First-principles data

monoclinic Mn₃HgTe₄ (manganese mercury telluride) (Pm) by r²SCAN (remark: not the ground state) => V/N 33.0 Å^3/atom
trigonal SrMgAg₂Si₂ (strontium magnesium silver silicide) (P3̄m1) by r²SCAN+rVV10 => V/N 20.5 Å^3/atom
Au3Zn2Al (Cmmm) by r²SCAN => V/N 15.7 Å^3/atom
trigonal KNaTeBr₆ (P312), -0.5% uniaxial strain parallel to [112̄0] by PET-OMat-S (machine-learned potential) => V/N 38.9 Å^3/atom
CoCu3 (R-3m) by PET-OMat-S (machine-learned potential) => V/N 11.5 Å^3/atom
NbGeAs (I4mm) by DFT-LDA => V/N 16.0 Å^3/atom
orthorhombic B₃AlN₃As (Amm2), under an applied pressure of 1.5 GPa by r²SCAN => V/N 9.0 Å^3/atom
rhombohedral GaAl₃N₄ (gallium aluminum nitride) (R3m) by BEEF-vdW => V/N 11.0 Å^3/atom
Pb4CdTe3Se2 (C2/m) by HSE => V/N 31.4 Å^3/atom
Rh2PtSn (P4/mmm) by N12 => V/N 15.4 Å^3/atom
trigonal Sc₂Ir₃Zn intermetallic (P3̄m1) by r²SCAN+SOC => V/N 15.5 Å^3/atom
orthorhombic Cs₄Zn₂SnSi (cesium zinc tin silicide) (Amm2) by LC-ωPBE+SOC => V/N 40.1 Å^3/atom
orthorhombic PbSi₄C (Imm2), -1.2% uniaxial strain parallel to [010] by optB88-vdW => V/N 20.1 Å^3/atom
cubic Mn₂CoSn intermetallic (F4̄3m), +2% equibiaxial strain in (111) by GGA-PBEsol (remark: doubtful) => V/N 13.3 Å^3/atom
LuRu2RhB2 (Cmmm) by PET-OMat-S (machine-learned potential) => V/N 13.0 Å^3/atom
trigonal BaSr₂S₃ (barium strontium sulfide) (P3̄m1) by PET-OMat-S (machine-learned potential) => V/N 29.7 Å^3/atom
rhombohedral LaPdCu₂ intermetallic (R3m) by PET-OMat-S (machine-learned potential) => V/N 19.6 Å^3/atom
hexagonal Sc₂PBi (P6₃/mmc), +1.5% equibiaxial strain in (112̄0) by HSE => V/N 22.9 Å^3/atom
LaHBrI (R3m), at 2 GPa by HSE06+D3 => V/N 25.9 Å^3/atom
hexagonal SrCdSn intermetallic (P6₃mc) by PET-OMat-S (machine-learned potential) => V/N 29.8 Å^3/atom
trigonal InGa₂Al₃As₆ (indium gallium aluminum arsenide) (P3m1) by r²SCAN+SOC => V/N 23.7 Å^3/atom
orthorhombic GaAl₃PAs₃ (Amm2) by GFN1-xTB (tight binding) => V/N 22.0 Å^3/atom
monoclinic Ga₃Al₂N₄P (Cm) by GGA-PBEsol => V/N 12.4 Å^3/atom
cubic MgGa₃O (magnesium gallium oxide) (Pm3̄m) by r²SCAN+rVV10 => V/N 17.2 Å^3/atom
α-Ta₂C, -0.8% equibiaxial strain in (112̄0) by SCAN+rVV10 => V/N 13.4 Å^3/atom [measured: unstrained Ta2C (P-3m1): volume = 13.77 Å³/atom (293 K, diffraction)]
orthorhombic Cs₂VI₃F (Immm) by AM05 => V/N 36.2 Å^3/atom
IrPt2 (P-3m1) by r²SCAN-L => V/N 15.3 Å^3/atom
trigonal ZrWSe₃Te (P3m1) by rVV10 => V/N 24.7 Å^3/atom
HgBe3S2Se2 (Pmm2), -1.6% biaxial strain in the (001) plane by MACE-MPA-0 (machine-learned potential) => V/N 18.3 Å^3/atom
trigonal HfZr₄Se₁₀ (hafnium zirconium selenide) (P3̄m1) by rVV10 => V/N 26.0 Å^3/atom
tetragonal Co₂PtNi intermetallic (I4/mmm), -2% equibiaxial strain in (100) by HSE => V/N 12.8 Å^3/atom
tetragonal CaCdF₄ (calcium cadmium fluoride) (P4/mmm) by HISS+SOC => V/N 13.3 Å^3/atom